Simulation summary

Sn3Ge3Si2 [P3m1] | MACE-MPA-0 (machine-learned potential) | G_Hill: 23.22 GPa | modulus of elasticity (Hill average): 61.48 GPa | c11: 91.46 GPa | c12: 46.45 GPa | c13: 35.87 GPa | c33: 104.3 GPa
Cd₄SnS₃Se₂ [#44], on the lattice of Pb4SnS3Se2 | DFT (PBEsol) (remark: without LO-TO splitting) | highest-frequency Γ mode without LO–TO splitting: 241 cm-1
MgPb2S3 [Immm] | DFT-LDA | electron band mass: 0.23 m₀
Sn₄SSe₂Te [#25] | r2SCAN meta-GGA | volume: 28.5 A^3/atom
gamma-GaSe [#160], +0.8% uniaxial strain along [11-20] | HSE06+D3 | calculated energy gap: 1.82 eV [observed: unstrained GaSe (R3m): band gap 2.1 eV (Photoluminescence)]
CuAu-ordered CuInS2 [P-4m2], +1% biaxial strain in the (001) plane, other dimensions held | r2SCAN meta-GGA | energy difference ΔE with respect to the unstrained lattice: 2.119 meV/atom | mean in-plane stress σ_∥ (positive = tensile): 1.556 GPa
Cd₂Hg₃STe₄ [#8] | BLYP | volume: 37.2 A^3/atom
PbSiP₂ [#122] | HSE06 hybrid DFT | calculated direct band gap: 0.804 eV